| formula | space group | case | method | remark | result | observed |
|---|---|---|---|---|---|---|
| intermetallic Fe₂RuZn₃ | P4/mmm, no. 123 | - | r²SCAN | - | DOS near E_F (about ±0.2 eV) 0.541 states/eV per atom; spin polarisation of the electronic states near the Fermi level -54.09 %; c11 134.8 GPa; c12 167.6 GPa; c13 122.5 GPa; c33 234.2 GPa | - |
| TiVMo2O6 | R3 | - | LDA | doubtful | total magnetic moment per atom 0.1 μ_B/atom | - |
| orthorhombic lanthanum indate | - | - | r²SCAN | - | unit-cell parameter a 5.950 angstrom; unit cell dimension b 8.250 angstrom; c lattice constant 5.735 angstrom; theoretical density 7.119 g/cm3; mean NN distance 2.209 angstrom; shortest O–neighbor distance in the first coordination shell 2.162 angstrom | a = 5.938, b = 8.214, c = 5.723 Å (295 K, X-ray diffraction, on the paper's own axes) |
| H₄LiNS₄W | I4̄, no. 82 | - | r2SCAN+rVV10 | - | formation energy -0.7 eV per atom | - |
| S₂SeZn₃ | Cmc2₁, no. 36 | - | evGW0@r2SCAN | - | computed min. direct gap 3.613 eV | - |
| GeSe₃Zn | R3̄, no. 148 | - | MACE-MPA-0 (machine-learned potential) | without LO-TO splitting | highest Γ-point phonon frequency 220 1/cm | - |
| 2H-YCuO2 | P63/mmc | +0.5% biaxial strain in the (0001) plane | r²SCAN | without LO-TO splitting | highest Γ-point phonon frequency 732 1/cm | - |
| intermetallic Ir₂RhAl₃ | Cmmm, no. 65 | biaxial ε_∥ = -1%, (001) plane | r²SCAN | - | lowest zone-centre optic mode frequency (negative when imaginary) 113.2 1/cm | - |